Simulation summary

crystal  space group  case  theory  remark  result  measured
HfSSe  #156  isolated sheet, 4 layers  DFT-PBE  doubtful  CBM depth below vacuum 5.0 eV  -
Cs2MnF6  Fm-3m  neutral F vacancy, 36-atom cell, from the pure elements  DFT-PBEsol  -  formation energy E_f 3.3 eV  -
CuP2Sc  #129  (100) slab, 5.4 Å film  DFT-PBE  -  γ_surf 1.4 J/m2  -
F5LiNa4  #166  neutral antisite Li on the Na sublattice (site 2 of 2), 30-atom cell, from the pure elements  DFT-PBEsol  -  formation energy E_f -0.3 eV  -
As2In3P  #119  neutral missing As atom, under -1.5% of biaxial strain in the (001) plane, 30-atom cell, from the pure elements  DFT-PBE  doubtful: it includes the strain energy of another functional's geometry  formation energy E_f 1.8 eV  -
ZrN  P63/mmc  -  DFT-PBEsol  doubtful: it includes the strain energy of another functional's geometry  E_f -1.9 eV per atom  ZrN (Fm-3m): formation enthalpy = -365.3 kJ/mol (298.15 K)
CrHfN3Zr  #107  -  DFT-PBE  -  unit cell dimension a 3.182 Å; unit cell dimension c 13.32 Å; volumetric mass density 8.956 g/cm^3; ⟨d_NN⟩ 2.133 Å; minimum atomic pair distance r_min 2.080 Å  -
ditantalum pentoxide (Ta2O5)  #65  -  DFT-PBE  -  volume per atom 14 Å3/atom  Ta2O5 (Pmmm): volume = 12.73 Å³/atom (diffraction)
AgInTi2  #99  (110) slab, 9.3 Å film  revPBE  -  work function φ 3.7 eV  -
titanium (Ti)  -  film, in (001) orientation,, about 12 Å thick  DFT (LDA)  -  electronic density of states near the Fermi level (within about 0.2 eV) 2.135 states/eV per atom  -
NaCl-type cadmium monosulfide  -  (001) slab, 10.8 Å film  PET-OMat-S+D3(BJ) (machine-learned potential)  -  γ_surf 0.6 J/m2  -
Ta3TiC4  Pm-3m  -  DFT-PBE  -  unit cell dimension a 4.448 Å  -